Calculated properties

DFT (PBEsol) predicts that TaPt (Pmma) has a mean atomic volume of 15.9 Å³ per atom.
r2SCANh gives HfVO₄ (P2/c) a mean atomic volume of 10.2 Å³ per atom.
r2SCAN meta-GGA gives SrPbGeO5 (P-1) a mean atomic volume of 14.4 Å³ per atom.
r2SCAN+U gives Cu3ZnV4O14 (P1) a mean atomic volume of 13.3 Å³ per atom.
r2SCAN+rVV10 gives LaOSe (Cmce) a mean atomic volume of 20.7 Å³ per atom.
r2SCAN meta-GGA predicts that SrFeSbO5 (C2/c) has a mean atomic volume of 13.7 Å³ per atom.
r2SCAN meta-GGA predicts that Sm₄SnS₂ (Cmcm) has a mean atomic volume of 26.7 Å³ per atom.
rev-vdW-DF2 predicts that ZrSiTe (P4/nmm) has a mean atomic volume of 21.8 Å³ per atom. In the lab, ZrSiTe (P4/nmm) shows a volume of 21.66 Å³/atom (295 K, diffraction).